## orthorhombic Cd5SSe4 [Imm2]
PBE+D3 results
theoretical widest gap near the Fermi level: 0.594 eV
theoretical gap between filled and empty levels: 0.594 eV

## orthorhombic Al2In2Sb3N [Cmm2]
MACE-MPA-0 (machine-learned potential) results
formation energy: -0.11 eV/atom

## monoclinic ScGaO3(100) surface [C2/m], 6.3 Å thick
PBE results
ionization energy: 6.63 eV

## omega-phase Ti(0001) surface, 12.1 Å thick
r2SCAN results
theoretical band gap: 0.00 eV
measured: bulk Ti (P63/mmc): band gap = 0 eV (a metal, no gap)

## hexagonal RhCo(11-20) surface [P-6m2], 6.5 Å thick
PBEsol results
work function: 4.55 eV

## HfZrSi2O8 [I-4], neutral Si vacancy (site 1 of 2), 24-atom cell, from the pure elements
PET-OMat-S+D3(BJ) (machine-learned potential) results
formation energy: 13.89 eV

## Pt2CuAl6 [P-3m1]
PBE results
density of states within about 0.2 eV of the Fermi level: 0.344 states/eV per atom

## cubic SrSnO3
PBE+D3(BJ) results
longitudinal speed of sound in a polycrystal: 6.476 km/s
transverse speed of sound in a polycrystal: 3.865 km/s
elastic Debye temperature: 529.6 K

## vacancy-ordered double perovskite Cs2HfCl6(111) surface, 17.9 Å thick
HSE06@PBE results
theoretical smallest direct gap: 5.822 eV
measured: bulk Cs2HfCl6 (Fm-3m): optical gap = 5.6 eV (powder, photoluminescence excitation maximum of the intrinsic 375 nm emission)

## rhombohedral AuGaTe2(11-20) surface [R3m], 8.9 Å thick
PBE results
electron affinity: 4.29 eV

## cubic Ag3Pd(111) surface [Pm-3m], 11.8 Å thick
PBE results
surface energy: 0.82 J/m2

## monoclinic GaAlO3 [C2/m], (100) surface, 17.5 Å film
PBEsol results
ionization energy: 6.84 eV